crystal; symmetry; case; method; remark; result; observed
IrCo₂Ni₂Si₁₀; R3m; -; revTPSS; -; DOS near EF (about ±0.4 eV) 0.220 states/eV per atom; -
Y₅Cu₄Ga; P4/mmm; +2.4% [001] uniaxial strain; r2SCAN; -; "a-axis lattice constant 3.462 angstrom; cell length c 17.88 angstrom; density ρ 5.957 g/cm^3; mean NN distance 3.021 angstrom; shortest bond length from Cu to its first coordination sphere 3.009 angstrom; longest Cu bond length in the first coordination shell 3.020 angstrom"; -
ZnHfS₃; R-3; under 6 GPa pressure; r2SCAN; -; "a-axis lattice constant 6.215 angstrom; cell length c 16.77 angstrom; density ρ 6.039 g/cm^3; mean NN distance 2.383 angstrom; mean S-site bond distance (CN = 4) 2.496 angstrom"; -
Hf₃Ge₂; P4/mbm; biaxial ε∥ = -1.2%, (001) plane; HSE06; -; calculated E_gap 0.00 eV; unstrained Hf3Ge2 (P4/mbm): band gap 0 eV (metallic, no gap)
Fe5B2; Cmmm; -; mBEEF; -; net magnetization 1.64 Bohr magnetons per atom; -
ZnHgSSe; P2/m; -; MS0; -; DOS near EF (about ±0.2 eV) 0.249 states/eV per atom; -
K₂AuI₃Br₂; P-1; -; LDA; -; calculated E_gap 0.21 eV; -
Ti₂Fe₃Al; P4/mmm; -; r2SCAN; -; average volume per atom 12.3 A^3/atom; -
Fe₂Co₇Pt₃; Cm; biaxial ε∥ = -1%, (001) plane; PET-OMat-S (machine-learned potential); -; "strain energy per atom 1.881 meV per atom; ⟨σ∥⟩ (tension positive) -2.545 GPa"; -
ordered MgS₀.₅Se₀.₅; Fmmm; -; r2SCAN; -; E_f -1.56 eV per atom; -
IrCo₅Ni; Cmcm; -; PBEsol; -; net magnetization 1.16 Bohr magnetons per atom; -
CoTi2S4; C2/m; at 4 GPa; r2SCAN; -; "a-axis lattice constant 12.33 angstrom; b-axis length 3.329 angstrom; cell length c 5.756 angstrom; density ρ 4.469 g/cm^3; mean NN distance 2.314 angstrom; shortest bond length from Ti to its first coordination sphere 2.383 angstrom"; CoTi2S4 (C2/m): b = 3.404 Å (neutron powder diffraction, on the paper's own axes)
Cd₂NF; Fd-3m; -; PET-MAD-S 1.6 (machine-learned potential); -; incompressibility 100 GPa; -
SiGe₈C; R3m; -; PBEsol; -; average volume per atom 20.3 A^3/atom; -
SnS (tin monosulfide); -; two-dimensional crystal; PBEsol; -; conduction band minimum below the vacuum level 3.21 eV; -
Mg3MnO4; Pmmm; -0.8% biaxial strain in the (010) plane; HSE06; -; net magnetization 0.00 Bohr magnetons per atom; -
AlRu2MoN4; P3m1; -; PBEsol; -; DOS near EF (about ±0.2 eV) 0.405 states/eV per atom; -
PdPtMnTe6; P312; -; MACE-MPA-0 (machine-learned potential); -; min. optical phonon freq. at Γ (imag. as negative) 59.82 cm-1; -
Sr₂PtPdPb₄; Amm2; -; vdW-DF-C09; doubtful: it includes the strain energy of another functional's geometry; E_f -0.56 eV per atom; -
HfCr₂In; P4/mmm; -; OFR2; not the ground state; E_f 0.20 eV per atom; -
AgAlSe₂ (silver aluminum selenide); P-4m2; -; HSEsol; -; "calculated minimum direct band gap 1.707 eV; median optical excitation energy 6.369 eV"; AgAlSe2 (I-42d): band gap 2.55 eV
CoMgGe; P4/nmm; -; PBEsol+DMFT; -; "largest screened d-shell local moment in the paramagnetic phase 0.153 μ_B; largest instantaneous d-electron local moment 1.368 μ_B; effective mass enhancement 1.283"; -
zinc-blende InSb; F-43m; +1.6% biaxial strain in the (110) plane; PBEsol; -; "strain energy per atom 3.661 meV per atom; ⟨σ∥⟩ (tension positive) 1.302 GPa"; -
Sc10FeRu; P-1; -; HSE06; -; average volume per atom 22.1 A^3/atom; -
TiSeS₄; P2/m; -3.6% (100) biaxial strain, out-of-plane dimension fixed; TASK; -; "strong optical absorption onset E_onset at 10 μm⁻¹ 1.340 eV; R at 589 nm 44.33 %; n at 589 nm 3.022; optical extinction coefficient at a wavelength of 589 nm 2.353; n at 193 nm 1.143; optical extinction coefficient at a wavelength of 193 nm 2.564"; -
Pb₇SnSe₈; Fm-3m; biaxial ε∥ = +1%, (001) plane; HSE06; -; "density ρ 7.713 g/cm^3; mean NN distance 3.066 angstrom; shortest bond length from Se to its first coordination sphere 3.039 angstrom; longest Se bond length in the first coordination shell 3.137 angstrom; out-of-plane strain normal to (001) -0.203 %"; -
YSi₂ (yttrium disilicide); C2/m; -; LDA; -; average volume per atom 18.7 A^3/atom; YSi2 (P6/mmm): volume 17.53 Å³/atom (diffraction)
SrPb2SnTe3S; Pm; -1% uniaxial strain along [100]; r2SCAN; -; average volume per atom 33.6 A^3/atom; -
CsHg₂InTe₄; I222; -; r2SCAN; -; E_f -0.55 eV per atom; -
C₄H₁₂CuN₂O₄; P2₁/c; under 0.5 GPa pressure; rVV10; -; net magnetization 0.04 Bohr magnetons per atom; -
CaAu₂SiS₄; I222; -; PBEsol; doubtful: it relaxed to a cell whose proportions differ from the given one's by over 8%; E_f -0.77 eV per atom; -
ordered Ge₁.₅Si₀.₅C; Cm; -; r2SCAN-L; doubtful: it includes the strain energy of another functional's geometry; E_f 0.43 eV per atom; -